{"compound": "AgLiSc₂Te₄", "space_group": "Ima2, No. 46", "method": "hybrid DFT (HSE06)", "calculated bandgap [eV]": 1.06}
{"compound": "ordered SnS₀.₇₅Se₀.₂₅", "space_group": "Amm2, No. 38", "measured": "SnS0.75Se0.25 (alloy, orthorhombic, Pnma): smallest direct gap 1.2 eV (film, UV-Vis transmission)", "method": "LAK", "calculated bandgap [eV]": 0.60}
{"compound": "SnFeAg₂S₄", "space_group": "Fmm2, No. 42", "system": "ε_biax = +2% in the (001) plane", "method": "HSEsol", "calculated bandgap [eV]": 1.30}
{"compound": "Mg₃Ti₄", "space_group": "I4/mmm, No. 139", "method": "DFT (PBEsol)", "calculated bandgap [eV]": 0.00}
{"compound": "AuCu₂Ba₄", "space_group": "P1, No. 1", "system": "atomic ordering with Cm symmetry", "method": "hybrid DFT (HSE06)", "calculated bandgap [eV]": 0.00}
{"compound": "Co₃Ta", "space_group": "P6₃/mmc, No. 194", "method": "SCAN", "calculated bandgap [eV]": 0.00}
{"compound": "HgBa₂As₂", "space_group": "Cmc2₁, No. 36", "method": "evGW@r2SCAN", "calculated bandgap [eV]": 0.50}
{"compound": "CuYSe₂", "space_group": "C2/m, No. 12", "method": "HSE12s", "calculated bandgap [eV]": 2.23}
{"compound": "MnRu3", "space_group": "Pmmn", "system": "+1.2% biaxial strain in the (001) plane", "method": "DFT (PBEsol)", "calculated bandgap [eV]": 0.00}
{"compound": "ordered In₀.₈Ga₀.₂Sb", "space_group": "R3̄m, No. 166", "system": "P = 1 GPa", "measured": "In0.8Ga0.2Sb (alloy, F-43m) at ambient pressure: band gap 0.23 eV (polycrystal, 300 K, electrical and optical)", "method": "DFT (r2SCAN)", "calculated bandgap [eV]": 0.00}
{"compound": "CdPb₅SeTe₅", "space_group": "P3m1, No. 156", "method": "hybrid DFT (HSE06)", "calculated bandgap [eV]": 1.14}
{"compound": "PtMgSi", "space_group": "Pnma, No. 62", "measured": "PtMgSi (phase not stated): band gap 0 eV (a metal, no gap)", "method": "DFT-LDA", "calculated bandgap [eV]": 0.00}